* inverse perovskite La3InO: SevenNet-l3i5 (machine-learned potential) lowest zone-centre optic mode frequency (negative when imaginary) 29.58 cm⁻¹
* BaSrAgBi (F-43m), at 2 GPa: r2SCAN meta-GGA lowest zone-centre optic mode frequency (negative when imaginary) 58.60 cm⁻¹
* VPd3 (Pm-3m), +2.4% biaxial strain in the (111) plane: SevenNet-0 (machine-learned potential) (remark: not the ground state) lowest zone-centre optic mode frequency (negative when imaginary) -53.38 cm⁻¹
* TaW3Mo4 (Pmmm), +0.75% biaxial strain parallel to (100): r2SCAN meta-GGA lowest zone-centre optic mode frequency (negative when imaginary) 98.68 cm⁻¹
* HfPt3S8 (P-3m1), +3% biaxial strain parallel to (0001): MACE-MPA-0+D3(BJ) (machine-learned potential) lowest zone-centre optic mode frequency (negative when imaginary) 18.86 cm⁻¹
* Zn2HfO4 (Pbam): DFT (PBEsol) lowest zone-centre optic mode frequency (negative when imaginary) 45.82 cm⁻¹, average electronic part of the relative permittivity 4.708, κ_l,avg (300 K) 7.938 W m-1 K-1, lattice thermal conductivity (κ_xx + κ_yy + κ_zz)/3 at 300 K with one isotope per element 8.022 W m-1 K-1, mean long-wavelength refractive index 2.170
* smithsonite (zinc carbonate) (R-3c), -1% biaxial strain parallel to (11-20): DFT (PBEsol) lowest zone-centre optic mode frequency (negative when imaginary) 144.3 cm⁻¹, κ_l,avg (300 K) 5.393 W m-1 K-1, lattice thermal conductivity perpendicular to the c axis at 300 K 5.341 W m-1 K-1, c-axis κ_lat at 300 K 5.495 W m-1 K-1, lattice thermal conductivity (κ_xx + κ_yy + κ_zz)/3 at 300 K with one isotope per element 5.473 W m-1 K-1; vs experimental value: ZnCO3 (R-3c): thermal conductivity = 3.31 W/(m K) (polycrystal, 99% dense, 308 K, measured on a machined disk); unstrained ZnCO3 (smithsonite, R-3c): thermal conductivity = 2.56 W/(m K) (298 K)
* BeAg2SnTe4 (I-42m): DFT (PBEsol) lowest zone-centre optic mode frequency (negative when imaginary) 37.54 cm⁻¹, κ_l,avg (300 K) 2.726 W m-1 K-1, lattice thermal conductivity perpendicular to the c axis at 300 K 2.915 W m-1 K-1, lattice thermal conductivity (κ_xx + κ_yy + κ_zz)/3 at 300 K with one isotope per element 2.754 W m-1 K-1
* MgBeSn2P2As2 (P1), +3% biaxial strain parallel to (001): DFT (PBEsol) lowest zone-centre optic mode frequency (negative when imaginary) 76.12 cm⁻¹
* Nb2BP (P63/mmc): DFT (PBEsol) lowest zone-centre optic mode frequency (negative when imaginary) 136.5 cm⁻¹, phonon resistivity ρ_ph perpendicular to c at T = 300 K 31.27 μΩ·cm, ρ_c (phonon-limited, 300 K) 12.74 μΩ·cm, electron-phonon interaction constant lambda 0.287, electron mean free path λ (300 K) 10.26 nm
* MgZn3S2Se2 (Fmm2): PET-OMat-S (machine-learned potential) lowest zone-centre optic mode frequency (negative when imaginary) 78.31 cm⁻¹, κ_l,avg (300 K) 10.82 W m-1 K-1, lattice thermal conductivity (κ_xx + κ_yy + κ_zz)/3 at 300 K with one isotope per element 11.25 W m-1 K-1
* VRh7 (Fm-3m): r2SCAN meta-GGA lowest zone-centre optic mode frequency (negative when imaginary) 92.71 cm⁻¹